{"formula": "La2CoVS6", "sg": "P4/mmm", "xc": "MACE-MPA-0 (machine-learned potential)", "cell volume per atom [Å³/atom]": 19.4}
{"formula": "quartz-type boron phosphate", "xc": "DFT-PBEsol", "cell volume per atom [Å³/atom]": 9.7, "experimental value": "volume = 9.48 Å³/atom (diffraction)"}
{"formula": "InGaN2", "sg": "P3m1", "xc": "MACE-MPA-0 (machine-learned potential)", "cell volume per atom [Å³/atom]": 13.9}
{"formula": "Hf3C2N", "sg": "C2/m", "case": "+2.25% biaxial strain in the (010) plane", "xc": "DFT (r2SCAN)", "cell volume per atom [Å³/atom]": 12.6}
{"formula": "hexagonal diamond tin", "xc": "MACE-MPA-0 (machine-learned potential)", "cell volume per atom [Å³/atom]": 35.6, "experimental value": "Sn (I41/amd): volume = 27.05 Å³/atom (diffraction)"}
{"formula": "Ag3In3Sn2", "sg": "Pm", "xc": "DFT-PBEsol", "cell volume per atom [Å³/atom]": 22.8}
{"formula": "HfO2 (hafnium oxide)", "sg": "C2/m", "xc": "vdW-DF2", "cell volume per atom [Å³/atom]": 15.3, "experimental value": "HfO2 (P21/c): volume = 11.53 Å³/atom (diffraction)"}
{"formula": "Tl4PbTe3", "sg": "I4/mcm", "xc": "DFT-PBEsol", "cell volume per atom [Å³/atom]": 31.1, "experimental value": "volume = 31.96 Å³/atom (diffraction)"}
{"formula": "SnGe2Se3", "sg": "P3m1", "xc": "DFT-PBEsol", "cell volume per atom [Å³/atom]": 23.2}
{"formula": "PbSi3", "sg": "P-3m1", "xc": "DFT-PBEsol", "cell volume per atom [Å³/atom]": 24.2}
{"formula": "CuCo2Ni", "sg": "Pmm2", "xc": "EAM (force field)", "cell volume per atom [Å³/atom]": 11.3}
{"formula": "Y2O2Te", "sg": "I4/mmm", "case": "-1% biaxial strain in the (001) plane", "xc": "CHGNet 0.3.0+D3(BJ) (machine-learned potential)", "cell volume per atom [Å³/atom]": 18.6}
{"formula": "FeSe", "sg": "P4/nmm", "xc": "r2SCAN+rVV10", "remark": "doubtful", "cell volume per atom [Å³/atom]": 18.1, "experimental value": "volume = 19.68 Å³/atom (293 K, diffraction)"}
{"formula": "CdZnSe2", "sg": "Cm", "case": "-0.8% biaxial strain in the (001) plane", "xc": "Stillinger-Weber (force field)", "cell volume per atom [Å³/atom]": 24.9}
{"formula": "zinc-blende ZnS", "sg": "F-43m", "case": "+2.4% biaxial strain in the (001) plane", "xc": "DFT (LDA)", "cell volume per atom [Å³/atom]": 18.9, "experimental value": "unstrained ZnS (F-43m): volume = 19.84 Å³/atom (diffraction)"}
{"formula": "B4N3Sb", "sg": "P3m1", "xc": "GFN1-xTB (tight binding)", "cell volume per atom [Å³/atom]": 8.9}
{"formula": "Zr3Tl", "sg": "Pm-3n", "xc": "DFT (LDA)", "cell volume per atom [Å³/atom]": 21.3}
{"formula": "HfZrO4", "sg": "R-3m", "case": "at 6 GPa", "xc": "DFT (r2SCAN)", "cell volume per atom [Å³/atom]": 10.6}
{"formula": "MgTa2O6 (magnesium tantalate)", "sg": "Cmmm", "xc": "SevenNet-0 (machine-learned potential)", "cell volume per atom [Å³/atom]": 11.8, "experimental value": "MgTa2O6 (P42/mnm): volume = 11.38 Å³/atom (diffraction)"}
{"formula": "cubic magnesium germanide", "xc": "DFT (r2SCAN)", "cell volume per atom [Å³/atom]": 21.5}
{"formula": "KSrCO3F", "sg": "P-6m2", "case": "+2% biaxial strain in the (11-20) plane", "xc": "DFT-PBE", "cell volume per atom [Å³/atom]": 17.2, "experimental value": "unstrained KSrCO3F (P-6m2): volume = 16.07 Å³/atom (293 K, diffraction)"}
{"formula": "TaMo2", "sg": "Fmmm", "xc": "DFT-PBE", "cell volume per atom [Å³/atom]": 16.5}
{"formula": "PbSb2O6 (lead metaantimonate)", "sg": "P-31m", "case": "at 6 GPa", "xc": "revPBE", "cell volume per atom [Å³/atom]": 14.5, "experimental value": "PbSb2O6 (P-31m) at ambient pressure: volume = 14.54 Å³/atom (diffraction)"}
{"formula": "InGaPAs", "sg": "R3m", "case": "+2.4% biaxial strain in the (0001) plane", "xc": "GFN1-xTB (tight binding)", "cell volume per atom [Å³/atom]": 25.2}
{"formula": "CuNi2Sn", "sg": "Fm-3m", "xc": "SevenNet-l3i5 (machine-learned potential)", "cell volume per atom [Å³/atom]": 13.3, "experimental value": "volume = 13.05 Å³/atom (diffraction)"}
{"formula": "HfTi3Si4", "sg": "Pm", "xc": "MACE-MPA-0 (machine-learned potential)", "cell volume per atom [Å³/atom]": 15.4}
{"formula": "ZrTl", "sg": "P4/nmm", "xc": "PET-OMat-S (machine-learned potential)", "cell volume per atom [Å³/atom]": 24.3}
{"formula": "GeSi6C7", "sg": "R3m", "xc": "rev-vdW-DF2", "cell volume per atom [Å³/atom]": 11.2}
{"formula": "BaCaSn2O6", "sg": "Imm2", "xc": "MACE-MPA-0 (machine-learned potential)", "cell volume per atom [Å³/atom]": 13.9}
{"formula": "AlIn", "sg": "Fd-3m", "xc": "DFT-PBE", "cell volume per atom [Å³/atom]": 22.3}
{"formula": "CaWO4", "sg": "I41/a", "xc": "PET-OMat-S (machine-learned potential)", "cell volume per atom [Å³/atom]": 13.6, "experimental value": "volume = 13.02 Å³/atom (298 K, diffraction)"}
{"formula": "rhombohedral bismuth ferrite", "case": "+1% uniaxial strain along [0001]", "xc": "DFT-PBEsol", "cell volume per atom [Å³/atom]": 12.2, "experimental value": "unstrained BiFeO3 (R3c): volume = 12.46 Å³/atom (298 K, diffraction)"}